DFT results

Calculations on AlInP2 (R3m) with r2SCAN meta-GGA yield a volume of 23.1 Å3/atom.
With PET-OMAD-S (machine-learned potential), we obtain for Ti3NbC4 (Pmmm) (biaxially strained by -1.2% in the (001) plane) a volume of 10.0 Å3/atom.
With GGA-PBEsol, we obtain for HAlO2 (Pa-3) a volume of 6.8 Å3/atom. As measured, HAlO2 (Pnma) has a volume of 7.38 Å³/atom (diffraction).
Calculations on ZrHfN2 (C2/m) (C2/m-ordered) with r2SCAN meta-GGA yield a volume of 11.8 Å3/atom.
With SCAN, we obtain for Sn2CSi5 (P-42m) a volume of 20.1 Å3/atom.
With CHGNet 0.3.0 (machine-learned potential), we obtain for high-temperature V3O5 (C2/c) a volume of 10.8 Å3/atom. Measurements on it find a volume of 10.17 Å³/atom (diffraction).
With r2SCAN+rVV10, we obtain for TiCoF6 (Fm-3m) (remark: not the ground state) a volume of 14.3 Å3/atom.
With DFT-LDA, we obtain for CdSn2ZnO4 (P4mm) (at 1.5 GPa) a volume of 14.6 Å3/atom.
With GGA-PBEsol, we obtain for Ga3InN4 (P3m1) a volume of 12.4 Å3/atom.
Calculations on Pt2HfSe6 (C2/m) with PBE+D3(BJ) yield a volume of 21.9 Å3/atom.
Calculations on cubic sodium selenoantimonate with MACE-MPA-0 (machine-learned potential) yield a volume of 27.3 Å3/atom. Measurements on Na3SbSe4 (I-43m) find a volume of 26.38 Å³/atom (diffraction).
With r2SCAN meta-GGA, we obtain for NbBiSr2O6 (I4/m) a volume of 14.8 Å3/atom.